DFT results

compound & symmetry & case & method & remark & result & measured \\
\hline
orthorhombic LaGaTeSe & Pmc2$_1$ & - & GGA-PBEsol & - & V/N 25.8 Å3/atom & - \\
trigonal Sr$_3$As$_2$ & P$\bar{3}$m1 & - & GGA-PBEsol & - & elastic modulus C$_{33}$ 34.55 GPa; elastic modulus C$_{44}$ 28.82 GPa; Hill-averaged Poisson ratio 0.291; longitudinal wave speed c$_L$ in a polycrystal 3.705 km s⁻¹; S-wave velocity of the polycrystalline material 2.010 km s⁻¹; Debye temperature from elastic constants 211.3 K & - \\
Zn2SiO4 & Cmmm & - & SevenNet-0 (machine-learned potential) & - & V/N 10.0 Å3/atom & Zn2SiO4 (R-3): volume = 12.42 Å³/atom (diffraction) \\
monoclinic MgCdHgS$_3$ & Cm & - & r²SCAN & - & V/N 24.6 Å3/atom & - \\
MgZnO2 & I-42d & - & r2SCAN0+SOC & - & calculated lowest direct band-gap energy E$_{dir}$ 4.816 eV & MgZnO2 (alloy, P63mc): band gap = 4.5 eV (film) \\
tetragonal Ca$_2$Ag$_2$SeTeF$_2$ & P4mm & - & PBE0 & - & bulk modulus 59 GPa & - \\
Ca2HgNSb & P4/mmm & - & HSE12 & - & min. optical phonon freq. at Γ (imag. as negative) 29.56 1/cm & - \\
monoclinic InCuSnS$_3$ & P2$_1$/m & - & r²SCAN & - & enthalpy of formation -0.49 eV/atom & - \\
Co1 Fe1 Ge4 & Cmmm, No. 65 & - & LDA & - & magnetization M 0.04 μB per atom & - \\
WC-type ZrS & P$\bar{6}$m2 & - & r2SCAN+D3(BJ)-ATM & - & V/N 17.7 Å3/atom & ZrS (P4/nmm): volume = 19.88 Å³/atom (diffraction) \\
tetragonal Ti$_4$MoCu$_3$ & P4mm & - & GGA-PBEsol & - & V/N 14.2 Å3/atom & - \\
triclinic Ca$_2$AlCoO$_5$ & P1 & - & r²SCAN & not the ground state & enthalpy of formation -2.71 eV/atom & - \\
Hg3BeSeTe3 & Pmm2 & - & mBJ & - & calculated lowest direct band-gap energy E$_{dir}$ 0.585 eV & - \\
cubic YCu$_4$In & F$\bar{4}$3m & - & r²SCAN & - & shear modulus (VRH average) 56.24 GPa; E$_{VRH}$ 144.9 GPa; elastic modulus C$_{11}$ 175.0 GPa; elastic modulus C$_{12}$ 83.81 GPa; elastic modulus C$_{44}$ 64.72 GPa; Hill-averaged Poisson ratio 0.288 & - \\
tetragonal MgAg$_2$SiS$_4$ & I$\bar{4}$2m & under 1 GPa & r2SCAN+D3(BJ) & - & static ε$_r$ 7.5 & - \\
orthorhombic Eu$_2$Mg$_4$AgAu & Amm2 & - & HSE06 & - & density of states N(E) averaged over approximately E$_F$ ± 0.4 eV 0.466 states/eV per atom; spin polarisation in the vicinity of the Fermi level 5.19 %; max. Γ phonon freq. (computed cell) 221.6 1/cm; largest local spin magnetic moment μ$_{spin}$ 7.000 Bohr magnetons; ΔE$_{mix}$ vs. Cmcm EuMg$_2$Au and Cmcm EuMg$_2$Ag 2.397 meV/atom & - \\
tetragonal InGaN$_2$ & P$\bar{4}$m2 & +2% equibiaxial strain in (100), other strain components zero & HSE06 & - & calculated E$_{gap}$ 1.11 eV & In0.5Ga0.5N (alloy, wurtzite, P63mc): band gap = 1.75 eV (film, 295 K, optical absorption) \\
cinnabar-type HgSe & P3221 & +1.5% biaxial strain in the (11-20) plane & DD-r2SCANH & - & calculated lowest direct band-gap energy E$_{dir}$ 1.720 eV & unstrained HgSe (F-43m): band gap = 0.0 eV (zero-gap material) \\
tetragonal CdSnZn$_2$Te$_4$ & I$\bar{4}$ & -0.75% [001] uniaxial strain & HSE06 & - & calculated lowest direct band-gap energy E$_{dir}$ 1.866 eV; total energy per atom referenced to zero strain 0.114 meV/atom; uniaxial tensile stress (negative in compression) -0.139 GPa & - \\
orthorhombic Cd$_2$Zn$_3$S$_3$Se$_2$ & Imm2 & biaxial ε$_∥$ = +2%, (010) plane & r²SCAN & - & longest S bond length in the first coordination shell 2.557 Å; strain component in the direction normal to (010) -1.589 % & - \\
monoclinic MgZn$_3$W$_4$O$_{16}$ & P2 & - & r²SCAN & - & V/N 10.9 Å3/atom & - \\
orthorhombic YAlC & Cmcm & - & r²SCAN & - & unit-cell edge length a 3.405 Å; b-axis length 11.44 Å; unit-cell edge length c 5.048 Å; density ρ 4.322 g/cm3; ⟨d$_{NN}$⟩ 2.193 Å & - \\
K$_3$RbCs$_2$TeS$_2$Se$_3$ & P1 & - & LAK & doubtful: it includes the strain energy of another functional's geometry & enthalpy of formation -1.11 eV/atom & - \\
monoclinic WMo$_2$S$_2$Se$_4$ & Cm & +2.4% [010] uniaxial strain & HSE06+D3(BJ) & - & calculated E$_{gap}$ 1.33 eV & - \\